Calculated properties

* Pt3FeMn2 in Pmmm, no. 47, fixed Mn2FeNi3 cell: DFT (PBEsol) average distance from each atom to its closest neighbor 2.432 Å, average of the 12 shortest interatomic distances from the Pt site 2.463 Å
* Zn4Mn in Im-3m, no. 229: DFT (PBEsol) (remark: not the ground state) lattice parameter a 5.646 Å, ρ 5.840 g/cm³, average distance from each atom to its closest neighbor 2.445 Å, shortest center-to-vertex distance in the Zn coordination polyhedron 2.445 Å, distance from zinc to the furthest atom in its first coordination sphere 2.445 Å
* Zn5Pt5Li2 in Cmm2, no. 35, (001)-plane biaxial strain: -1%: DFT (PBEsol) mean atomic volume 16.2 Å3/atom
* LiZnN in F-43m: DFT-LDA mean atomic volume 9.2 Å3/atom [observed: volume = 9.67 Å³/atom (diffraction)]
* Sn4Pd4Co3 in P3m1, no. 156: SevenNet-0 (machine-learned potential) G_VRH 19.09 GPa, VRH-averaged elastic modulus E 54.60 GPa, stiffness matrix element C11 158.9 GPa, stiffness matrix element C12 128.2 GPa, stiffness matrix element C13 95.99 GPa, stiffness matrix element C33 206.9 GPa
* Lu2FeGe3 in P63/mmc: DFT (PBE) mean atomic volume 18.8 Å3/atom
* AsGaAlP3 in P3m1, on the lattice of InGaAlP3: DFT (PBEsol) average distance from each atom to its closest neighbor 2.395 Å, average of the 4 shortest interatomic distances from the As site 2.493 Å
* NiFeBP in Pm, no. 6, at 8 GPa: r2SCAN meta-GGA electronic density of states near the Fermi level (within about 0.2 eV) 0.474 states/eV per atom
* GeTiO4 in F-43m, no. 216, (001)-plane biaxial strain: -1.5%: DFT (PBE) mean atomic volume 23.0 Å3/atom
* NbTa2CN2 in Cm, no. 8: vdW-DF mean atomic volume 12.1 Å3/atom
* ZnSiN2 in P3m1, +1.5% biaxial strain in the (0001) plane: HSE06@PBE calculated band-gap energy 2.09 eV
* YSc2InN4 in I4/mmm: SevenNet-l3i5 (machine-learned potential) stiffness matrix element C44 105.4 GPa, Poisson's ratio (Voigt–Reuss–Hill average) 0.263, speed of sound (longitudinal, polycrystalline) 7.377 km/s, S-wave velocity of the polycrystalline material 4.186 km/s, elastic Debye temperature θD 591.8 K